DFT results

With DFT-r2SCAN, we obtain for a (001)-oriented monoclinic Mg₂Te₃O₈ surface (C2/c) an E_ad for H₂O adsorption of -0.80 eV.

Calculations on orthorhombic Cs₃SbO₄ (Pmmn) with DFT-HSE06 yield a theoretical E_g^dir of 4.53 eV.

Calculations on triclinic Li₄WO₅ (P1̄) with DFT-HSE06 yield a theoretical band-gap energy of 5.07 eV. Measurements on Li4WO5 (P-1) find a band gap of 4.12 eV (powder, UV-Vis diffuse reflectance).

With r²SCAN+U, we obtain for monoclinic Mg₂FeTa₂O₈ (C2/c) a V/N of 11.3 A^3/atom.

Calculations on rhombohedral PbGd₁₅O₂₄ (R3̄) with DFT-r2SCAN yield a V/N of 15.8 A^3/atom.

With DFT-r2SCAN, we obtain for orthorhombic SrCN₂ (Pnnm) a theoretical E_g^dir of 4.86 eV and a theoretical electronic band gap E_g with SOC included of 4.37 eV.

Calculations on cubic Dy₄IrAl (F4̄3m) with DFT-r2SCAN yield a V/N of 25.3 A^3/atom.

Calculations on a (100)-oriented monoclinic LaBiOS₂ surface (C2/m) with r²SCAN+D4 yield a surface energy of 0.16 J/m2.

With r²SCAN+rVV10, we obtain for SnS (P213) a theoretical band-gap energy of 1.82 eV. Experiment gives SnS (orthorhombic (GeS-type, Pnma)) a band gap of 1.16 eV (single crystal, 20 K, x-polarised optical absorption).

Calculations on Ba3Ir2O9 (R-3c) with r²SCAN+rVV10 yield a V/N of 14.3 A^3/atom.

With DFT-r2SCAN, we obtain for monoclinic MgHf₁₂N₆S₁₂ (C2/m) (non-spin-polarized) a theoretical density of 8.33 g/cc, a cohesive energy of 6.40 eV per atom and a N(E_F) of 0.327 per eV per atom.

With DFT-HSE06, we obtain for trigonal Mg₂Ni₂Ta₂O₉ (P3̄c1) a theoretical band-gap energy of 5.04 eV.

With DFT-r2SCAN, we obtain for tetragonal Ba₂₄Zr₃TcO₃₁F (P4mm) an E_f of -2.89 eV per atom.

Calculations on monoclinic CsLiAl₄Sb₂Te₄ (C2) with DFT-HSE06 yield a theoretical E_g^dir of 1.90 eV and a theoretical electronic band gap E_g with SOC included of 1.75 eV.

With r²SCAN+rVV10, we obtain for CsTi15B24Sb6 (P-31m) a magnetic moment per atom of 0.00 μ_B/atom.

Calculations on MoRuSi (Pnma) with DFT-r2SCAN yield a bulk modulus K of 268 GPa.

With DFT-r2SCAN, we obtain for orthorhombic Mg₂FeTi₃N₆ (Pmma) a highest magnetic moment on any atom of 3.27 μB, a saturation magnetization of 0.00 T, an abs(P(E_F)) of 0.00 % and a FM stabilisation energy against the most favourable competing order of -57.4 meV per magnetic atom.

Calculations on a (111)-oriented cubic LiIrGaAl surface (F4̄3m) with DFT-r2SCAN (remark: on the first side of (111), next to Al, Ir and Li) yield an energy of dissociatively adsorbed H₂ with adjacent fragments, using the r²SCAN functional of -0.67 eV.

Calculations on MgZnTe2 (I-42d) with DFT-HSE06 yield a valence band complexity factor N_v*K* from HSE06 of 1.6, a smallest eigenvalue of the HSE06 hole effective mass tensor of 0.63 m0, a largest principal hole effective mass (HSE06) of 0.64 m0, a HSE06 minimum direct VB1–VB2 splitting near the VBM of 0.01 eV, an assured HSE06 complexity factor for holes of 1.6 and an assured HSE06 hole DOS effective mass of 0.85 m0.

With DFT-HSE06, we obtain for monoclinic Ba₂PbMoO₆ (P2₁/c) a theoretical band-gap energy of 2.13 eV.

With DFT-r2SCAN, we obtain for a (0001)-oriented rhombohedral Cs₃Cu₃Sb₂O₈ surface (R3̄m) a surface energy of 0.32 J/m2.

With r²SCAN+rVV10, we obtain for GaAlSb2 (P-4m2) an E_f of -0.22 eV per atom.

With r²SCAN+D4, we obtain for orthorhombic HfPo₂ (Immm) a V/N of 29.3 A^3/atom.

With r²SCANh, we obtain for monoclinic Mn₁₁RhSe₁₂ (C2/m) a magnetic moment per atom of 0.17 μ_B/atom.

Calculations on Sr3Rh3Zn (Cmcm) with r²SCAN+rVV10 yield a theoretical density of 6.51 g/cc, an energy relative to competing phases of -10 meV atom⁻¹, a cohesive energy of 3.89 eV per atom and a N(E_F) of 0.41 per eV per atom.

With r²SCANh, we obtain for monoclinic GdCuHg₇Zn₇Se₈S₈ (Cm) a theoretical band-gap energy of 0.74 eV.

Calculations on a (021)-oriented monoclinic Cs₃K₉B₂₄O₄₀Br₄ surface (Cm) with DFT-r2SCAN yield a surface energy of 0.53 J/m2.

With DFT-r2SCAN, we obtain for a (010)-oriented orthorhombic MnFe₅Al₆ surface (Cmmm) a surface energy of 1.94 J/m2.

With DFT-HSE06, we obtain for rhombohedral BaSnS₂ (R3̄) a V/N of 32.5 A^3/atom. Experimentally, BaSnS2 (P21/c) has a volume of 28.57 Å³/atom (diffraction).

Calculations on tetragonal ScNbGe (P4/nmm) with DFT-r2SCAN yield a V/N of 19.0 A^3/atom.

With DFT-r2SCAN, we obtain for Th2MnIr2 (Immm) a V/N of 21.7 A^3/atom.

With DFT-HSE06, we obtain for Mg3HfTa6O20 (P2/c) a V/N of 11.4 A^3/atom.